N₄NbTi₄ in I4/m by r2SCAN meta-GGA -> cell volume per atom 10.7 Å³/atom
BeLiP in Pnma by r2SCAN+rVV10 -> cell volume per atom 12.3 Å³/atom; vs expt.: BeLiP (P4/nmm): volume = 13.15 Å³/atom (diffraction)
As₄CdZn in P2₁/c by r2SCAN+rVV10 -> cell volume per atom 24.9 Å³/atom
NiV2O6 in C2/m by r2SCAN+U -> cell volume per atom 11.0 Å³/atom; vs expt.: NiV2O6 (P-1): volume = 10.88 Å³/atom (diffraction)
Ni₃O₈Sr₂ in C2/m by r2SCAN+U -> cell volume per atom 12.0 Å³/atom
CoGa2S4 in I-4 by HSE06 hybrid DFT -> cell volume per atom 21.2 Å³/atom
L12 AuCu₃ by r2SCAN meta-GGA -> cell volume per atom 13.0 Å³/atom; vs expt.: volume = 13.08 Å³/atom (diffraction)
FO₃PbTa in P2₁/c by r2SCAN meta-GGA -> cell volume per atom 15.0 Å³/atom
AsGaSi₄ in P2₁2₁2₁ by r2SCANh -> cell volume per atom 21.6 Å³/atom
Ge₂O₅Sr in Pbam by r2SCAN meta-GGA -> cell volume per atom 11.6 Å³/atom
Cu₂Ga₂SSe₃ in C2 by HSE06 hybrid DFT -> cell volume per atom 21.3 Å³/atom
Be₁₂HfLi₂Pt₃ in Imm2 by DFT (PBEsol) -> cell volume per atom 9.9 Å³/atom
CuNi₆O₁₂ in I4₁/amd by r2SCAN meta-GGA -> cell volume per atom 10.0 Å³/atom
Nd2MoO6 in C2/c by r2SCAN meta-GGA -> cell volume per atom 14.0 Å³/atom
AlHf₂Ta in Cmcm by r2SCAN meta-GGA -> cell volume per atom 19.2 Å³/atom
YTa7O19 in Pm by HSE06 hybrid DFT -> cell volume per atom 13.3 Å³/atom
AlInMgO₈Zn₄ in Pm by r2SCAN meta-GGA -> cell volume per atom 11.5 Å³/atom
KNbO₅Ti in Pnma by HSE06+D3 -> cell volume per atom 14.3 Å³/atom
KZr5N6 in P-6m2 by r2SCAN meta-GGA -> cell volume per atom 13.1 Å³/atom
GeMg₄Se₅ in I4/m by r2SCAN+rVV10 -> cell volume per atom 20.8 Å³/atom
B₂FeNi in Pmc2₁ by revTPSS -> cell volume per atom 7.7 Å³/atom
BiF₆NaTl₂ in C2/c by r2SCAN meta-GGA -> cell volume per atom 17.7 Å³/atom
Mg₄YZr₃ in Im-3m by r2SCAN meta-GGA -> cell volume per atom 23.0 Å³/atom
AcBiO₄ in I4₁/amd by r2SCAN meta-GGA -> cell volume per atom 14.9 Å³/atom